Simulation summary

PtS (P42/m), C substituting for S, 1 in 16 by DFT-HSE06 => calculated maximum gap around the Fermi energy 1.184 eV, calculated highest occupied to lowest unoccupied eigenvalue gap 1.184 eV [measured: undoped PtS (tetragonal, B17, P42/mmc): optical gap = 0.8 eV (polycrystal)]
rhombohedral Ga2CoFe4 (R-3m, rhombohedral), osmium replacing iron (next to 3 Co, 7 Fe and 4 Ga), 1 in every 16 substituted by N12 (remark: doubtful: it includes the strain energy of another functional's geometry) => substitution energy 0.55 eV
Ta13W3 (Amm2), neutral Ta vacancy (site 3 of 7), 32-atom cell, Ta-rich by DFT-r2SCAN => ΔE_f 3.65 eV
thenardite-type Cd2SiO4 by DFT-HSE06 => calculated maximum gap around the Fermi energy 3.210 eV, calculated highest occupied to lowest unoccupied eigenvalue gap 3.210 eV
monoclinic GaScN2(010) (Cm, monoclinic), 6.7 Å thick film by DFT-PBEsol => EA 2.55 eV
trigonal AlMoNb2C2 (P3m1, trigonal), neutral niobium vacancy defect (site 4 of 4), 48-atom supercell by DFT-r2SCAN => average outward displacement of the defect's nearest neighbors 0.043 Å
cubic CdMgRb2F6 (Fm-3m, cubic) by DFT-r2SCAN (remark: doubtful) => harmonic average of the effective mass of holes over crystal directions 7.176 m₀
TlCl2Br (Cm), sheet, 1 layer by HSE06+D3 (remark: doubtful) => ionization potential 8.36 eV
tetragonal GaCuPt2(100) (I4/mmm, tetragonal), 6.0 Å thick film by DFT-HSE06 => N(E) within ~0.2 eV of E_F 0.256 states/eV per atom
MoWSnS6, neutral tin-on-sulfur antisite (next to 2 Mo and 1 W) in a sheet, 27-atom supercell, referenced to the pure elements by DFT-HSE06 (remark: doubtful: it includes the strain energy of another functional's geometry) => ΔE_f 2.40 eV
tetragonal Mo2RuVO10 (P4, tetragonal), neutral molybdenum vacancy defect, 28-atom supercell by PBEsol+DMFT => largest lasting magnetic moment of any d shell in the paramagnetic regime 0.464 Bohr magnetons, largest instantaneous d-shell moment m_inst 1.636 Bohr magnetons
Cu2GaFeS4 (C2) by DFT-PBEsol (remark: doubtful: it relaxed to a cell whose proportions differ from the given one's by over 8%) => N(E) within ~0.4 eV of E_F 0.490 states/eV per atom, spin polarization ratio near the Fermi energy -14.62 %, maximum local spin moment 3.076 Bohr magnetons
trigonal AlCoFe7Nb3 (P3m1, trigonal), neutral niobium vacancy defect (next to 3 Al, 3 Co, 9 Fe and 1 Nb), 36-atom supercell by DFT-r2SCAN (remark: not the ground state) => N(E) within ~0.4 eV of E_F 0.822 states/eV per atom, spin polarization ratio near the Fermi energy 8.39 %, total magnetic moment per cell 48.94 Bohr magnetons, maximum local spin moment 2.679 Bohr magnetons
hexagonal GaPdMg (P-62m, hexagonal) by DFT-HSE06 (remark: doubtful: it includes the strain energy of another functional's geometry) => E_form -0.68 eV atom⁻¹
SrCa3Zn2 (P4/mmm), (101) surface, 14.3 Å film by DFT-PBEsol => vacuum work function 3.03 eV
orthorhombic ZnSr2PAs(110) (Cmc21, orthorhombic), 8.2 Å thick film by optB88-vdW => EA 2.30 eV
Ti5Te4 (I4/m), (110) surface, 21.4 Å film by DFT-PBEsol => N(E) within ~0.2 eV of E_F 0.729 states/eV per atom
CuCNS (P63mc) by DFT-HSE06 => calculated maximum gap around the Fermi energy 3.197 eV, calculated highest occupied to lowest unoccupied eigenvalue gap 3.197 eV [measured: band gap = 3.6 eV]
hexagonal AuSrAs (P63/mmc, hexagonal), germanium replacing arsenic, 1 in every 8 substituted by DFT-r2SCAN (remark: doubtful) => total magnetic moment per cell 0.332 Bohr magnetons, maximum local spin moment 0.031 Bohr magnetons
Ba2Sr2PbTe5 (Amm2) by DFT-HSE06 => enthalpy of mixing ΔH_mix from the I4/mmm end members Sr4PbTe5 and Ba4PbTe5 13.77 meV per atom
B4P2AsSb (P-4m2) by r2SCAN+D3(BJ) => calculated maximum gap around the Fermi energy 0.808 eV, calculated highest occupied to lowest unoccupied eigenvalue gap 0.808 eV
orthorhombic ZnRu2V (Immm, orthorhombic) by r2SCAN-L => N(E) within ~0.4 eV of E_F 0.823 states/eV per atom
hexagonal ZrHf3Mg3 (P63/m, hexagonal) by DFT-r2SCAN => E_form 0.09 eV atom⁻¹
SnSiGe2 (Imm2), (110) surface, 11.8 Å film, hydrogen-capped by TASK => EA 3.01 eV